{"formula": "Cu3PSe4", "sg": "Pmn21", "case": "Sc substituting for Cu (site 1 of 2), 1 in 12", "xc": "HSEsol", "theoretical widest band gap in the vicinity of the Fermi level [eV]": 1.190, "theoretical E_LUMO − E_HOMO [eV]": 1.190, "measured": "undoped Cu3PSe4 (Pmn21): band gap 1.4 eV (powder, 295 K, diffuse reflectance)"}
{"formula": "Ag2AlBS4", "sg": "No. 82", "xc": "SOGGA", "theoretical widest band gap in the vicinity of the Fermi level [eV]": 2.051, "theoretical E_LUMO − E_HOMO [eV]": 2.051}
{"formula": "tetradymite-type Sb2SeTe2", "sg": "R-3m", "case": "In substituting for Sb, 1 in 14", "xc": "PBEsol+D3(BJ)", "theoretical widest band gap in the vicinity of the Fermi level [eV]": 0.222, "theoretical E_LUMO − E_HOMO [eV]": 0.222, "measured": "undoped Sb2SeTe2 (R-3m): band gap 0.34 eV (296 K, optical transmission)"}
{"formula": "Na3NbSe4", "sg": "No. 217", "case": "neutral niobium-on-sodium antisite defect (NbNa), periodic cell with 32 atoms", "xc": "HSE06", "theoretical widest band gap in the vicinity of the Fermi level [eV]": 0.624, "theoretical E_LUMO − E_HOMO [eV]": 0.405, "total spin magnetic moment of the cell [μB]": 2, "maximum local spin moment [μB]": 1.140}
{"formula": "β-gallium mononitride", "xc": "DD-PBE0", "theoretical widest band gap in the vicinity of the Fermi level [eV]": 3.164, "theoretical E_LUMO − E_HOMO [eV]": 3.164, "measured": "band gap 3.3 eV (cubic)"}
{"formula": "SbSe11Cl6", "sg": "No. 8", "case": "two solute atoms far from each other", "xc": "evGW0@PBEsol", "remark": "doubtful: the cells may differ in a second way, such as a distortion that only some of them made, so their differences needn't come from the stated change", "theoretical widest band gap in the vicinity of the Fermi level [eV]": 0.881, "theoretical E_LUMO − E_HOMO [eV]": 0.881}
{"formula": "CsPdO6I", "sg": "P312", "case": "neutral Kr interstitial, 27-atom cell", "xc": "HSE06", "theoretical widest band gap in the vicinity of the Fermi level [eV]": 3.308, "theoretical E_LUMO − E_HOMO [eV]": 3.308}
{"formula": "MgSn2ZnO4", "sg": "No. 6", "xc": "HSE06+D3(BJ)", "theoretical widest band gap in the vicinity of the Fermi level [eV]": 2.282, "theoretical E_LUMO − E_HOMO [eV]": 2.282}
{"formula": "Pb2CdSn2S5", "sg": "No. 12", "xc": "HSE06", "theoretical widest band gap in the vicinity of the Fermi level [eV]": 0.657, "theoretical E_LUMO − E_HOMO [eV]": 0.657}
{"formula": "GaPO2S2", "sg": "No. 1", "case": "tellurium substituting for sulfur (TeS) (site 1 of 2), 1 of 12 replaced", "xc": "optB86b-vdW", "theoretical widest band gap in the vicinity of the Fermi level [eV]": 2.629, "theoretical E_LUMO − E_HOMO [eV]": 2.629}
{"formula": "BaSiSe3", "sg": "No. 12", "case": "arsenic substituting for selenium (AsSe) (3-fold site), x_As = 8.33%", "xc": "mBEEF", "theoretical widest band gap in the vicinity of the Fermi level [eV]": 1.557, "theoretical E_LUMO − E_HOMO [eV]": 0.841}
{"formula": "Ga3P2As", "sg": "Pmn21", "case": "Si substituting for As, 1 in 4", "xc": "r²SCAN", "theoretical widest band gap in the vicinity of the Fermi level [eV]": 1.157, "theoretical E_LUMO − E_HOMO [eV]": 0.000}
{"formula": "In2Ga3Sb5", "sg": "No. 22", "case": "mercury substituting for gallium (HgGa) (site 2 of 2), 1 of 9 replaced", "xc": "HSE06", "theoretical widest band gap in the vicinity of the Fermi level [eV]": 0.289, "theoretical E_LUMO − E_HOMO [eV]": 0.000, "measured": "undoped Ga0.6In0.4Sb (alloy, F-43m): band gap 0.4 eV (polycrystal, 300 K, electrical and optical)"}
{"formula": "matlockite-type BaFI", "sg": "P4/nmm", "case": "H substituting for F, 1 in 8", "xc": "r²SCAN", "theoretical widest band gap in the vicinity of the Fermi level [eV]": 4.313, "theoretical E_LUMO − E_HOMO [eV]": 4.313}
{"formula": "lead tetragermanate", "sg": "No. 5", "xc": "DD-RSH-CAM", "theoretical widest band gap in the vicinity of the Fermi level [eV]": 6.631, "theoretical E_LUMO − E_HOMO [eV]": 6.631}
{"formula": "Ge8S3Se4Te", "sg": "No. 8", "xc": "mBEEF", "theoretical widest band gap in the vicinity of the Fermi level [eV]": 0.372, "theoretical E_LUMO − E_HOMO [eV]": 0.372}
{"formula": "BaPbHf2O6", "sg": "Amm2", "case": "In substituting for Hf, 1 in 6", "xc": "HSE06", "theoretical widest band gap in the vicinity of the Fermi level [eV]": 4.668, "theoretical E_LUMO − E_HOMO [eV]": 0.000, "total spin magnetic moment of the cell [μB]": 1, "maximum local spin moment [μB]": 0.110}
{"formula": "silver tetrathioarsenate", "sg": "No. 31", "case": "bismuth substituting for silver (BiAg) (site 1 of 2), 1 of 12 replaced", "xc": "GW (G₀W₀@HSE06)", "theoretical widest band gap in the vicinity of the Fermi level [eV]": 2.160, "theoretical E_LUMO − E_HOMO [eV]": 2.160}
{"formula": "RbNa2Bi", "sg": "No. 59", "xc": "CAM-B3LYP", "theoretical widest band gap in the vicinity of the Fermi level [eV]": 2.449, "theoretical E_LUMO − E_HOMO [eV]": 2.449}
{"formula": "phenacite-type trigermanium tetranitride", "case": "tellurium substituting for germanium (TeGe), 1 of 12 replaced", "xc": "HSE06", "theoretical widest band gap in the vicinity of the Fermi level [eV]": 2.108, "theoretical E_LUMO − E_HOMO [eV]": 2.108}
{"formula": "Ag2HgGeSTe3", "sg": "No. 8", "case": "selenium substituting for sulfur (SeS), 1 of 4 replaced", "xc": "HSE06", "theoretical widest band gap in the vicinity of the Fermi level [eV]": 0.643, "theoretical E_LUMO − E_HOMO [eV]": 0.643}
{"formula": "magnesium aluminium oxide", "sg": "No. 141", "case": "manganese substituting for magnesium (MnMg), 1 of 4 replaced", "xc": "HSE06", "theoretical widest band gap in the vicinity of the Fermi level [eV]": 5.031, "theoretical E_LUMO − E_HOMO [eV]": 5.031, "total spin magnetic moment of the cell [μB]": 5, "maximum local spin moment [μB]": 4.509}
{"formula": "Sr2CuGaO3S", "sg": "No. 129", "case": "tin substituting for gallium (SnGa), x_Sn = 12.5%", "xc": "HSE06", "theoretical widest band gap in the vicinity of the Fermi level [eV]": 1.321, "theoretical E_LUMO − E_HOMO [eV]": 0.000, "measured": "undoped Sr2CuGaO3S (P4/nmm): band gap 2.43 eV (powder, diffuse reflectance)"}
{"formula": "Mg2IrInO6", "sg": "R3", "case": "Ru substituting for Ir, 1 in 4", "xc": "LC-ωPBE", "remark": "not the ground state", "theoretical widest band gap in the vicinity of the Fermi level [eV]": 6.934, "theoretical E_LUMO − E_HOMO [eV]": 6.934, "total spin magnetic moment of the cell [μB]": 9, "maximum local spin moment [μB]": 1.970}
{"formula": "H2P2ZrO6", "case": "2D form", "xc": "HISS", "theoretical widest band gap in the vicinity of the Fermi level [eV]": 7.109, "theoretical E_LUMO − E_HOMO [eV]": 7.109}
{"formula": "CdHg2Zn2Se5", "sg": "No. 22", "xc": "r²SCAN", "theoretical widest band gap in the vicinity of the Fermi level [eV]": 0.444, "theoretical E_LUMO − E_HOMO [eV]": 0.444}
{"formula": "Zn8SeTe7", "sg": "No. 156", "case": "neutral hydrogen interstitial (H_i), periodic cell with 48 atoms", "xc": "r²SCAN", "remark": "doubtful: the moment doesn't fit the electron count, so bands are partly filled on this k-mesh", "theoretical widest band gap in the vicinity of the Fermi level [eV]": 1.622, "theoretical E_LUMO − E_HOMO [eV]": 0.000}
{"formula": "Fr3Cu3As2", "sg": "No. 166", "case": "antimony substituting for arsenic (SbAs), 1 of 8 replaced", "xc": "HSE06", "theoretical widest band gap in the vicinity of the Fermi level [eV]": 1.665, "theoretical E_LUMO − E_HOMO [eV]": 1.665}
{"formula": "Ga7AlP3As5", "sg": "Cm", "case": "Bi substituting for As (site 4 of 5), 1 in 10", "xc": "PBEsol", "theoretical widest band gap in the vicinity of the Fermi level [eV]": 0.504, "theoretical E_LUMO − E_HOMO [eV]": 0.504}
{"formula": "Sn2Pt2S5Se3", "sg": "No. 6", "case": "neutral tin vacancy (VSn) (next to 5 S and 1 Se), periodic cell with 24 atoms", "xc": "vdW-DF", "theoretical widest band gap in the vicinity of the Fermi level [eV]": 0.313, "theoretical E_LUMO − E_HOMO [eV]": 0.017}
{"formula": "Rb2CdCl2Br2", "sg": "I4/mmm", "case": "Se substituting for Br, 1 in 10", "xc": "HSE06", "remark": "doubtful", "theoretical widest band gap in the vicinity of the Fermi level [eV]": 1.621}
{"formula": "GaBP2", "sg": "No. 115", "case": "bismuth substituting for phosphorus (BiP), 1 of 16 replaced", "xc": "HSE06", "theoretical widest band gap in the vicinity of the Fermi level [eV]": 0.833, "theoretical E_LUMO − E_HOMO [eV]": 0.833}